DFT results

According to HSE06 hybrid DFT, Ag2HgSnTe4 in I-4, #82 has a calculated smallest valence-to-conduction band separation at the same k-point of 0.50 eV. According to HSE06 hybrid DFT, Pb5Te4Se in R-3m has a calculated smallest valence-to-conduction band separation at the same k-point of 1.01 eV and a bandgap calculated with spin–orbit coupling (SOC) of 0.13 eV. According to HSE06 hybrid DFT, indium tellurate in P42/mnm, #136 has a calculated smallest valence-to-conduction band separation at the same k-point of 2.45 eV and a bandgap calculated with spin–orbit coupling (SOC) of 2.46 eV. According to HSE06 hybrid DFT, CuIn3Sb2Te2 in Cmm2, #35 has a calculated smallest valence-to-conduction band separation at the same k-point of 0.57 eV and a bandgap calculated with spin–orbit coupling (SOC) of 0.42 eV. At the r2SCAN+rVV10 level, As2BaK2O19Se2U2 in C2/c, #15 (no spin) shows a calculated smallest valence-to-conduction band separation at the same k-point of 2.13 eV. According to HSE06 hybrid DFT, Ag16Cd7MoSi8O32 in P1 has a calculated smallest valence-to-conduction band separation at the same k-point of 0.97 eV. At the HSE06 hybrid DFT level, CdCuGaS3 in P-4, #81 shows a calculated smallest valence-to-conduction band separation at the same k-point of 1.82 eV and a bandgap calculated with spin–orbit coupling (SOC) of 1.82 eV. At the r2SCAN meta-GGA level, cubic indium(III) oxide shows a calculated smallest valence-to-conduction band separation at the same k-point of 1.66 eV. Experimentally, In2O3 (Ia-3) has a band gap of 2.9 eV (bixbyite, direct). According to HSE06 hybrid DFT, ordered GaSb0.5P0.5 in I-42d, #122 has a calculated smallest valence-to-conduction band separation at the same k-point of 1.61 eV and a bandgap calculated with spin–orbit coupling (SOC) of 1.48 eV. At the HSE06 hybrid DFT level, BaF7VZn in P21/c, #14 shows a calculated smallest valence-to-conduction band separation at the same k-point of 3.62 eV and a bandgap calculated with spin–orbit coupling (SOC) of 3.60 eV. According to HSE06 hybrid DFT, BiLa3O6 in Ia-3, #206 has a calculated smallest valence-to-conduction band separation at the same k-point of 3.65 eV. At the HSE06 hybrid DFT level, calcium orthotellurate in R-3, #148 shows a calculated smallest valence-to-conduction band separation at the same k-point of 5.39 eV. According to HSE06 hybrid DFT, AsS2 in C2/m has a calculated smallest valence-to-conduction band separation at the same k-point of 1.83 eV and a bandgap calculated with spin–orbit coupling (SOC) of 1.62 eV. At the HSE06 hybrid DFT level, In2O16P4Ra3 in P21/c, #14 shows a calculated smallest valence-to-conduction band separation at the same k-point of 5.65 eV, a bandgap calculated with spin–orbit coupling (SOC) of 5.66 eV, a mass density of 5.77 g/cm³ and an energy relative to the most stable decomposition products of -21 meV atom⁻¹. At the HSE06 hybrid DFT level, PZO in Pbam, #55 shows a calculated smallest valence-to-conduction band separation at the same k-point of 3.93 eV, a mass density of 8.03 g/cm³ and an energy relative to the most stable decomposition products of 44 meV atom⁻¹. In the lab, it shows a density of 8.3 g/cm³. According to HSE06 hybrid DFT, BaGd2Te4 in Pnma, #62 has a calculated smallest valence-to-conduction band separation at the same k-point of 1.46 eV. At the r2SCANh level, barium metaniobate in Pmc21, #26 shows a calculated smallest valence-to-conduction band separation at the same k-point of 4.30 eV and a mass density of 5.55 g/cm³. As measured, BaNb2O6 (C2221) has a band gap of 3.84 eV (powder, diffuse reflectance). As measured, BaNb2O6 (orthorhombic) has a density of 5.44 g/cm³ (298 K). At the HSE06 hybrid DFT level, Al7O48RhW12 in P1, #1 shows a calculated smallest valence-to-conduction band separation at the same k-point of 4.11 eV. According to HSE06 hybrid DFT, Cd2Si2SbAs3 in C2 has a calculated smallest valence-to-conduction band separation at the same k-point of 1.12 eV and a bandgap calculated with spin–orbit coupling (SOC) of 1.05 eV. According to HSE06 hybrid DFT, Ag3Hg2In3Te8 in P-4, #81 has a calculated smallest valence-to-conduction band separation at the same k-point of 0.52 eV. At the HSE06 hybrid DFT level, ordered In0.25Al0.75As in P-43m, #215 shows a calculated smallest valence-to-conduction band separation at the same k-point of 2.18 eV, a mass density of 4.26 g/cm³ and an energy relative to the most stable decomposition products of 12 meV atom⁻¹. At the HSE06 hybrid DFT level, AgAlS4Sn in I-4, #82 shows a calculated smallest valence-to-conduction band separation at the same k-point of 2.86 eV and a bandgap calculated with spin–orbit coupling (SOC) of 2.74 eV. According to HSE06 hybrid DFT, ordered Mg0.75Hg0.25S in P-43m, #215 has a calculated smallest valence-to-conduction band separation at the same k-point of 3.02 eV. At the HSE06 hybrid DFT level, AgPSr in P63/mmc, #194 shows a calculated smallest valence-to-conduction band separation at the same k-point of 0.89 eV and a bandgap calculated with spin–orbit coupling (SOC) of 0.88 eV.